DFT results

crystal	space group	case	observed	theory	remark	result
Ti	P6/mmm	-0.5% uniaxial strain along [1-100]	unstrained Ti (P63/mmc): electron–phonon coupling constant = 0.38 (by McMillan's formula, from Tc and Debye temperature, mu* = 0.13)	DFT-PBEsol	-	electron-phonon coupling constant λ 0.475; mean free path l_e of conduction electrons at 300 K 3.211 nm
bcc metallic lithium	-	initial structure: BCC	Li (phase not stated): electron–phonon coupling constant = 0.4 (recommended thermodynamic lambda)	DFT-r2SCAN	-	electron-phonon coupling constant λ 0.431; mean free path l_e of conduction electrons at 300 K 12.92 nm
Li2AlZn	Pmma	2 + 2 superlattice	-	DFT-PBEsol	-	electron-phonon coupling constant λ 0.301; mean free path l_e of conduction electrons at 300 K 17.04 nm
AlB2-type scandium diboride	-	+1.6% (10-10) biaxial strain, out-of-plane dimension fixed	-	DFT-r2SCAN	-	electron-phonon coupling constant λ 0.335; mean free path l_e of conduction electrons at 300 K 12.09 nm
iridium	-	shear strain of +5.4% between the [001] and [110] directions	unstrained Ir (Fm-3m): electron–phonon coupling constant = 0.34 (by McMillan's formula)	DFT-PBEsol	-	electron-phonon coupling constant λ 0.440; mean free path l_e of conduction electrons at 300 K 8.244 nm
211 MAX phase Nb2AlC	-	(10-10) in-plane biaxial strain of -1.5%	-	DFT-PBEsol	-	electron-phonon coupling constant λ 0.333; mean free path l_e of conduction electrons at 300 K 9.676 nm
fluorite-type AuIn2	-	2 GPa	-	DFT-PBEsol	-	electron-phonon coupling constant λ 0.359; mean free path l_e of conduction electrons at 300 K 16.95 nm
TaRhCoAl	No. 99	-	-	DFT-r2SCAN	doubtful	electron-phonon coupling constant λ 0.653
rock-salt niobium(IV) carbide	No. 225	-	electron–phonon coupling constant = 0.6 (rock salt, powder, by McMillan's formula, specific heat and Tc with McMillan formula)	DFT-PBEsol	-	electron-phonon coupling constant λ 0.797; mean free path l_e of conduction electrons at 300 K 4.130 nm
Al3N2P	No. 156	-	-	DFT-PBEsol	doubtful	electron-phonon coupling constant λ 0.377
bcc sodium	-	-	electron–phonon coupling constant = 0.16 (empirical, from tunnelling, Tc and specific heat)	DFT-r2SCAN	-	electron-phonon coupling constant λ 0.163; mean free path l_e of conduction electrons at 300 K 47.55 nm
AuGa2	No. 225	fixed PtGa2 cell	unstrained AuGa2 (fluorite, Fm-3m): electron–phonon coupling constant = 0.442 (single crystal, by McMillan's formula, from measured Tc, assuming mu* = 0.1)	DFT-PBEsol	-	electron-phonon coupling constant λ 0.465; mean free path l_e of conduction electrons at 300 K 13.48 nm